- GaAl$_6$As$_5$Bi$_2$ [No. 160]: DFT-PBEsol bulk modulus 59 GPa
- zinc blende BN, +3.6% uniaxial deformation along [111], cell otherwise fixed: DFT-HSE06 calculated smallest direct gap 9.383 eV; vs lab value: BN (hexagonal (h-BN), P63/mmc): smallest direct gap = 6.45 eV (film, doped, 300 K, photocurrent excitation spectroscopy)
- BaPdAlGa [No. 160]: DFT-HSE06 elastic constant C13 21.07 GPa, elastic constant C33 76.21 GPa, elastic constant C44 11.94 GPa, Poisson's ratio (Hill average) 0.318, longitudinal speed of sound in a polycrystal 3.877 km/s, transverse speed of sound in a polycrystal 2.004 km/s
- Co$_{10}$SiGe [No. 44]: N12 magnetic moment 0.99 μB per atom
- CaMg$_2$Se$_3$ [No. 164]: MACE-MPA-0+D3(BJ) (machine-learned potential) shear modulus (Hill average) 41.91 GPa, Young's modulus (Hill average) 102.8 GPa, elastic constant C11 115.5 GPa, elastic constant C12 35.10 GPa, elastic constant C13 36.76 GPa, elastic constant C33 116.0 GPa
- ZnIn2SnN4 [I-4]: DFT-PBEsol calculated band gap 0.00 eV
- LaNi4Ge [Cmmm]: LAK (remark: doubtful: it includes the strain energy of another functional's geometry) formation energy -0.34 eV per atom
- Sr$_2$Cu$_3$Ge [No. 166]: DFT-PBEsol formation energy -0.10 eV per atom
- Sr2Co3Ge [R-3m]: DFT-HSE06 (remark: doubtful: the cell isn't fully relaxed) density of states within about 0.2 eV of the Fermi level 0.445 states/eV per atom, spin polarisation near the Fermi level -14.92 %, elastic constant C11 37.81 GPa, elastic constant C12 118.4 GPa, elastic constant C13 16.71 GPa, elastic constant C33 90.92 GPa
- TiSi$_3$C$_4$ [No. 156]: DFT-HSE06 calculated band gap 1.65 eV
- IrGa [No. 194]: MACE-MPA-0 (machine-learned potential) (remark: without LO-TO splitting) highest zone-center phonon 271 cm⁻¹
- LaAuZn$_2$Sn [No. 107]: r²SCAN+SOC formation energy -0.61 eV per atom
- MgAg$_2$SiS$_4$ [No. 121]: r²SCAN+D3(BJ) hole mass (harmonic mean over directions) 1.148 m_e
- MgCd$_3$Te$_4$ [No. 156], +1% [1-100] uniaxial strain: MACE-MPA-0 (machine-learned potential) lowest optical phonon at the zone centre (negative if imaginary) 23.58 cm⁻¹
- BaHOCl [No. 186]: SG4 calculated band gap 4.74 eV
- Ni$_5$SiP [No. 123]: PET-OMat-S (machine-learned potential) shear modulus (Hill average) 91.35 GPa, Young's modulus (Hill average) 238.7 GPa, elastic constant C11 301.1 GPa, elastic constant C12 148.2 GPa, elastic constant C13 163.9 GPa, elastic constant C33 294.2 GPa
- SnGe$_3$Si$_6$ [No. 119], -3% uniaxial deformation along [110], cell otherwise fixed: DFT-PBEsol lowest optical phonon at the zone centre (negative if imaginary) 59.50 cm⁻¹
- rock-salt SnP [Fm-3m]: DFT-PBEsol volume 21.0 Å³ per atom
- BaMnSO [No. 11]: PET-OMat-S (machine-learned potential) shear modulus (Hill average) 28.84 GPa, Young's modulus (Hill average) 72.88 GPa, highest zone-centre vibration of the computed cell 589.0 cm⁻¹, Poisson's ratio (Hill average) 0.263, longitudinal speed of sound in a polycrystal 4.398 km/s, transverse speed of sound in a polycrystal 2.493 km/s
- CaYPt$_2$ [No. 225]: DFT-r2SCAN lattice constant a 6.932 Å, density 10.35 g/cm³, mean distance to the nearest neighbour 3.001 Å
- YSc$_2$InN$_4$ [No. 47]: LAK (remark: doubtful: it includes the strain energy of another functional's geometry) formation energy -1.45 eV per atom
- dolomite CaMgC$_2$O$_6$, +1.5% [0001] uniaxial strain: DFT-r2SCAN energy relative to the unstrained cell 0.491 meV/atom, uniaxial stress, positive in tension 1.326 GPa
- Ga2AlB2As5 [Cm]: DFT-r2SCAN (remark: without LO-TO splitting) highest zone-center phonon 602 cm⁻¹
- Mg$_2$Cd$_3$Te$_5$ [No. 160], (10-10) plane strained biaxially by -3%: DFT-PBEsol (remark: without LO-TO splitting) highest zone-center phonon 278 cm⁻¹